crystal; space group; case; theory; remark; result; lab value
phenanthrene (C14H10); -; at 6 GPa; HSE06+D3(BJ); doubtful: the cell isn't fully relaxed; mean atomic volume 7.5 A^3/atom; C14H10 (P21) at ambient pressure: volume = 10.09 Å³/atom (diffraction)
Al4PdSc5; P4/mmm; -; PET-OMat-S (machine-learned potential); -; lowest zone-center optical phonon frequency (negative if imaginary) 71.94 cm-1; -